Simulation summary

Compound	Symmetry	Case	Theory	Remark	Result	lab value
2H delafossite CuAlO2	-	biaxially strained by -3.6% in the (0001) plane, cell otherwise fixed	rigid-ion Morse (force field)	without LO-TO splitting	highest phonon wavenumber at q = 0 (without LO–TO splitting) 1036 cm-1	unstrained CuAlO2 (rhombohedral delafossite, R-3m): highest zone-centre phonon 767.2 cm⁻¹ (Raman spectroscopy)
hexagonal CdSe	-	-	r2SCAN+D3(BJ)	-	V/N 28.5 A^3/atom	volume 28.05 Å³/atom (diffraction)
TiWO5	Pmn21	-0.75% biaxial strain in the (100) plane	PBE	-	maximum first-shell W–neighbour separation r_max 2.111 angstrom; lattice strain perpendicular to the (100) planes 0.421 %	-
CsSrCl3	Cmcm, no. 63	biaxial ε∥ = +0.75%, (100) plane	PBEsol+D3(BJ)	doubtful: it relaxed to a cell whose proportions differ from the given one's by over 8%	electron effective mass 0.67 m₀	-
Mg3ZnO4	Pm-3m, no. 221	-	rigid-ion Morse (force field)	without LO-TO splitting	highest phonon wavenumber at q = 0 (without LO–TO splitting) 654 cm-1	-
Hf2CN	P4/mmm	-	SevenNet-0 (machine-learned potential)	-	B0 256 GPa	-
alpha-quartz SiO2	P3121	-1.2% biaxial strain in the (0001) plane	r2SCAN	-	electron effective mass 0.49 m₀	SiO2 (amorphous): electron mass 0.5 m_e (film, tunnelling effective mass, thermally grown thin oxide, Fowler-Nordheim tunnelling)
Zr5CN4	R-3m, no. 166	-	PET-OMAD-S (machine-learned potential)	-	lowest zone-center optical phonon frequency (negative if imaginary) 104.9 cm-1	-
MgO	-	-	B3LYP	-	theoretical VBM–CBM gap 7.04 eV	band gap 7.8 eV (rock-salt, approximate)
CdSnO2	I4mm, no. 107	-	LDA	-	theoretical Eg (direct) 0.901 eV	-
La2ScInO6	P4/mmm, no. 123	-	HSE03	-	theoretical VBM–CBM gap 3.53 eV	-
B2 YZn	Pm-3m, no. 221	-	r2SCAN	-	DOS within ~0.2 eV of EF 0.907 states/eV per atom; average vF 3.843 10⁵ m/s	-
W3MoSi8	C2/m	+0.75% uniaxial strain along [010]	PBEsol	-	maximum first-shell Si–neighbour separation r_max 2.632 angstrom; average strain perpendicular to the loading direction -0.141 %	-
S	P3221	-1.5% uniaxial strain along [1-100]	PBE+D3(BJ)	-	strain energy 0.302 meV per atom; σ (uniaxial, tension positive) -0.133 GPa	-
NbWMo2S8	Imm2, no. 44	-	r2SCAN+D3(BJ)	-	cell parameter a 3.212 angstrom; unit-cell edge length b 24.44 angstrom; unit-cell parameter c 5.571 angstrom; calculated density 5.508 g/cm3; mean NN distance 2.409 angstrom; d_min(S–first shell) 2.399 angstrom	-
wurtzite CdTe	-	-	PBE	-	theoretical Eg (direct) 0.755 eV	CdTe (P63mc): band gap 1.47 eV (film, UV-Vis absorption)
LiAgTaNbO6	R3, no. 146	-	SevenNet-0 (machine-learned potential)	-	enthalpy of formation -2.25 eV atom⁻¹	-
CuCo	P3m1, no. 156	-	LDA	doubtful: it includes the strain energy of another functional's geometry	enthalpy of formation 0.10 eV atom⁻¹	-
InBN2	R3m, no. 160	-	PET-OMat-S (machine-learned potential)	-	V/N 10.8 A^3/atom	-
TiIrO3	R3, no. 146	-	PET-OMat-S (machine-learned potential)	-	elastic constant C11 210.3 GPa; elastic constant C12 198.8 GPa; elastic constant C13 215.1 GPa; elastic constant C33 280.7 GPa; elastic constant C44 2.38 GPa	-
Sr2HfPbO6	Fm-3m, no. 225	-	r2SCAN	-	harmonic mean of the directional hole effective masses 1.259 m₀	-
PbSrHfZrO6	F-43m, no. 216	-	PBEsol	-	V/N 14.0 A^3/atom	-
SrCuFeO3	P2/m, no. 10	-	PBEsol	-	cell parameter a 5.758 angstrom; unit-cell edge length b 3.425 angstrom; unit-cell parameter c 8.736 angstrom; calculated density 5.155 g/cm3; mean NN distance 1.934 angstrom; cell angle beta (conventional cell) 107.5 degrees	-
In5GaN6	Cm, no. 8	-	PBE	-	cell parameter a 6.077 angstrom; unit-cell edge length b 10.54 angstrom; unit-cell parameter c 6.076 angstrom; calculated density 6.587 g/cm3; mean NN distance 2.092 angstrom; cell angle beta (conventional cell) 109.4 degrees	-
Ag2NiSn	Pm, no. 6	biaxial ε∥ = +3.6%, (001) plane	PBEsol	-	V/N 17.2 A^3/atom	-
auricupride (AuCu3)	-	+3% uniaxial deformation along [001]	AM05	-	lowest zone-center optical phonon frequency (negative if imaginary) 106.2 cm-1	-
VO2	I4/mmm, no. 139	+3% [001] uniaxial strain, lateral dimensions fixed	PBEsol	-	DOS within ~0.4 eV of EF 0.481 states/eV per atom; DOS spin polarization near EF 59.71 %; highest spin magnetic moment among all atomic sites 0.736 μB; strain energy 8.011 meV per atom; σ (uniaxial, tension positive) 3.833 GPa	-
PbGeO2	P4mm	-	LDA	-	harmonic mean of the directional hole effective masses 1.099 m₀	-
MoGa4	Immm	-	revPBE	doubtful	DOS within ~0.2 eV of EF 0.232 states/eV per atom	-
SnAs2Se4	I-4m2, no. 119	-	PBE	-	enthalpy of formation -0.05 eV atom⁻¹	-
TiV2NbO8	Pm, no. 6	biaxially strained by +2% in the (010) plane, cell otherwise fixed	PBE	-	magnetization M 0.25 Bohr magnetons per atom	-
Cs2PtGe2	P-3m1, no. 164	-	PBEsol	-	elastic constant C11 12.29 GPa; elastic constant C12 14.72 GPa; elastic constant C13 2.81 GPa; elastic constant C33 181.6 GPa; elastic constant C44 -1.38 GPa	-